Computed values

When Ga3Hf2Ir3Mg3Ti (Imm2) (under biaxial strain of +3.6% in the (001) plane) is calculated with GGA-PBEsol, the lowest zone-centre optic mode frequency (negative when imaginary) is 40.91 cm⁻¹. We ran r²SCAN on FeO3Sc (R-3c) and found that its maximum spin magnetic moment on a single atom is 4.077 μ_B. When FeO3Sc (R3c) is measured, the ordered moment is 3.71 μB (for Fe, 5 K, neutron powder diffraction).